Formula, Space group, System, measured, Method, Remark, Result
(010) monoclinic PdPtGeSi surface, "P2₁/m, no. 11", 7.2-Å-thick slab, -, GGA-PBEsol, -, DOS within ~0.2 eV of EF 0.429 states/eV per atom
GaAlO3, Cm, -, -, rSCAN, doubtful: it includes the strain energy of another functional's geometry, E_f -2.73 eV/atom
orthorhombic PdIrGe₂, "Pmc2₁, no. 26", -, -, GGA-PBEsol, -, E_f -0.45 eV/atom
rhombohedral AlGaSc₂O₆, "R3, no. 146", "neutral Sc monovacancy (VSc) (site 2 of 2), 40 atoms per supercell", -, r²SCAN, -, calculated widest DOS gap near the Fermi level EF 4.211 eV; calculated occupied-unoccupied gap 0.179 eV
Hf₃S₃Te₂Se, -, freestanding sheet, -, CHGNet 0.3.0 (machine-learned potential), doubtful: the cell and its end members may not have kept one structure, ΔE_mix vs. isostructural 2D HfSTe and 2D HfSSe -4.140 meV atom⁻¹
tetragonal ordered Ge₀.₅Si₂.₅N₄, "I-4, no. 82", "neutral Si monovacancy (VSi) (site 2 of 2), 28-atom cell, chemical potentials of the pure elements", -, r²SCAN, doubtful: it includes the strain energy of another functional's geometry, energy of formation 10.01 eV
Mg3Zn2O5, C2/m, "(100) surface, 17.3 Å film", -, GGA-PBE, -, work function Φ 5.31 eV
r-boron nitride, "R3m, no. 160", "freestanding sheet, 2L", "BN (hexagonal (h-BN), P63/mmc): smallest direct gap 6.45 eV (film, doped, 300 K, photocurrent excitation spectroscopy)", DFT-LDA, -, calculated minimum direct band gap 4.410 eV
(101) tetragonal zirconia surface, "P4₂/nmc, no. 137", 14.7-Å-thick slab, -, HSE, -, VBM depth below vacuum 7.76 eV
(10-10) trigonal Mo₂W surface, "P-3m1, no. 164", 11.5-Å-thick slab, -, PET-MAD-S 1.6 (machine-learned potential), -, surface energy per unit area 3.30 J m-2
Ti4CdAlC2, P-6m2, "Zn substituting for Al, 1 in 4", -, GGA-PBE, -, ΔE_sub 0.71 eV
Mg2ZnO3, P-3m1, "(11-20) surface, 9.0 Å film", -, HSE, -, electron affinity χ 2.66 eV
(10-10) trigonal Co₂PdSi₆ surface, "P-3m1, no. 164", 6.5-Å-thick slab, -, r²SCAN, -, DOS within ~0.2 eV of EF 0.433 states/eV per atom
orthorhombic NbVO₄, "Pmma, no. 51", -, -, DFT-LDA, -, DOS within ~0.4 eV of EF 0.408 states/eV per atom; DOS spin polarization near EF 49.89 %; largest local magnetic moment (spin contribution) 1.404 μ_B
(0001) rhombohedral silver surface, "R-3m, no. 166", 7.3-Å-thick slab, -, GGA-PBEsol, doubtful, DOS within ~0.2 eV of EF 0.309 states/eV per atom
cadmium stannate, -, "thin (010)-oriented layer, roughly 10 Å in thickness, outermost Cd sites occupied by Ge", -, HSE, -, calculated minimum direct band gap 3.261 eV
trigonal VTi₂S₄Se₂, "P3m1, no. 156", "Se-site Sb (Sb(Se)) (site 2 of 2), 1 out of 8", -, PBE+D3(BJ), -, "lattice constant a 3.344 Å; unit cell dimension c 17.01 Å; doped-site bond distance d_avg, averaged over the 3 nearest neighbours 2.869 Å; volumetric strain based on volume per atom 0.157 %"
moganite (silica), -, "(001) slab, 3.4-Å-thick slab", "bulk SiO2 (P42/mnm): optical gap 8.75 eV (single crystal, 290 K, optical absorption threshold)", HSE06@PBE, -, calculated minimum direct band gap 6.875 eV
trigonal Al₃NPAs, "P3m1, no. 156", "P-site Si (SiP), 1 out of 4", -, GGA-PBEsol, -, ΔE_sub 2.31 eV
rhombohedral Co₃Ta, "R-3m, no. 166", -, volume 12.21 Å³/atom (diffraction), EAM (force field), -, cell volume per atom 12.3 Å^3/atom
Fe2Co3MnNi2, Pmmm, -, -, AM05, -, total magnetic moment per atom 1.73 μB/atom
(001) anatase-type tin dioxide surface, -, 10.4-Å-thick slab, SnO2 (P42/mnm): electron affinity 4.9 eV, HSE, "doubtful: the step to a band edge, which was taken from another method's bands, may not hold here", electron affinity χ 6.43 eV
(11-20) rhombohedral aluminum monoxycarbide surface, "R3m, no. 160", 6.5-Å-thick slab, -, GGA-PBE, -, VBM depth below vacuum 4.96 eV
rhombohedral HfTi₃CN₃, "R3m, no. 160", "neutral Hf monovacancy (VHf), biaxially strained by +4.5% in the (0001) plane, supercell of 32 atoms, pure-element chemical potentials", -, PET-OMat-S (machine-learned potential), -, energy of formation 3.49 eV
tetragonal Be₂CaGe₂, "P4/nmm, no. 129", "Ge-site Ga (GaGe) (4-fold site), 12.5% Ga doping", -, GGA-PBEsol, -, DOS within ~0.4 eV of EF 0.134 states/eV per atom
cubic In₃K, "Fm-3m, no. 225", -, -, MACE-MPA-0 (machine-learned potential), -, E_f -0.02 eV/atom
(11-20) trigonal magnesium germanium nitride surface, "P3m1, no. 156", 9.6-Å-thick slab, -, GGA-PBE, -, electron affinity χ 4.01 eV
(010) orthorhombic WHfO₄ surface, "Cmmm, no. 65", 13.9-Å-thick slab, -, GGA-PBEsol, -, work function Φ 3.65 eV
rhombohedral ordered CsCl₀.₅Br₀.₅, "R-3m, no. 166", "Br-site Se (SeBr), 1 out of 7", -, GGA-PBE, -, "lattice constant a 5.103 Å; unit cell dimension c 25.23 Å; doped-site bond distance d_avg, averaged over the 6 nearest neighbours 3.701 Å; volumetric strain based on volume per atom 0.317 %"
trigonal Cr₂NaK₃O₈, -, "neutral Cr monovacancy (VCr), 28-atom cell, chemical potentials of the pure elements", -, GGA-PBE, -, energy of formation 14.56 eV
(110) cubic aluminum nitride surface, "F-43m, no. 216", 9.3-Å-thick slab, -, GGA-PBE, doubtful: it includes the strain energy of another functional's geometry, surface energy per unit area 2.31 J m-2
(100) tetragonal chromium niobate surface, "I-4m2, no. 119", 7.7-Å-thick slab, "bulk CrNbO4 (alloy, P42/mnm): band gap 2.39 eV (UV-vis diffuse reflectance)", HSE, -, calculated electronic band gap 2.76 eV